DFT results

AM05 run on Pt₈Sn (space group I4/mmm) (remark: doubtful: it includes the strain energy of another functional's geometry) finished: formation enthalpy = -0.2 eV/atom
mBEEF run on Na3Ba3P2Sb (space group P-62m) (remark: doubtful: the cell isn't fully relaxed) finished: formation enthalpy = -1.0 eV/atom
vdW-DF run on ReMo₂S₄SeTe (space group Cm) (remark: doubtful: it includes the strain energy of another functional's geometry) finished: formation enthalpy = -0.6 eV/atom
MS1 run on Hg3STe2 (space group Imm2) finished: formation enthalpy = -0.2 eV/atom
HSE06 run on Hf₂TaVC₄ (space group Cmmm) (remark: doubtful: it includes the strain energy of another functional's geometry) finished: formation enthalpy = -0.7 eV/atom
BEEF-vdW run on ordered SrSe₀.₂S₀.₆Te₀.₂ (space group Cm) finished: formation enthalpy = -2.1 eV/atom
BLYP run on RbKZnO₂ (space group I4mm) finished: formation enthalpy = -1.5 eV/atom
r2SCAN run on Zn₂CdSe₃ (space group I2₁2₁2₁) finished: formation enthalpy = -0.7 eV/atom
HSE06 run on AuBiAs (space group P3m1) finished: formation enthalpy = 0.1 eV/atom
MS2 run on MgAg₂GeSSe₃ (space group Cm) (remark: doubtful: it includes the strain energy of another functional's geometry) finished: formation enthalpy = -0.4 eV/atom
AM05 run on MgZn₂S₃ (space group Imm2) finished: formation enthalpy = -0.9 eV/atom
PBEsol run on Ta₂VCo₂Ru (space group C2/m) finished: formation enthalpy = -0.3 eV/atom
r2SCAN run on HfNbRuN3 (space group P312) finished: formation enthalpy = -0.8 eV/atom
PET-OMat-S (machine-learned potential) run on MnCN₂ (space group R3̄m) finished: formation enthalpy = -0.1 eV/atom
PBEsol run on MoTaNbC₃ (space group P3̄m1) finished: formation enthalpy = -0.4 eV/atom
optB86b-vdW run on Ca4SnTe5 (space group I4/mmm) (remark: doubtful: it includes the strain energy of another functional's geometry) finished: formation enthalpy = -1.4 eV/atom
PBEsol run on ordered VTa₀.₅Nb₀.₅C₂ (space group P2/m) finished: formation enthalpy = -0.6 eV/atom
HSE06 run on Cs₂YbCl₄ (space group I4/mmm) finished: formation enthalpy = -2.3 eV/atom
HSE06 run on AuInAg₂ (space group P4mm) finished: formation enthalpy = -0.1 eV/atom
r2SCAN run on IrGa (space group P6₃/mmc) finished: formation enthalpy = -0.2 eV/atom [measured: IrGa (Pm-3m): formation enthalpy -86.6 kJ/mol (give or take 0.019, by direct synthesis calorimetry)]
PBEsol run on Ba₂YO₃F (space group P4/nmm) finished: formation enthalpy = -3.3 eV/atom
SevenNet-0 (machine-learned potential) run on LuRu₂P₂ (space group I4/mmm) finished: formation enthalpy = -1.0 eV/atom
OFR2 run on VWNbRu (space group F4̄3m) finished: formation enthalpy = -0.1 eV/atom
MACE-MPA-0 (machine-learned potential) run on Na₂H₄O₂BrI (space group Pmm2) finished: formation enthalpy = -1.4 eV/atom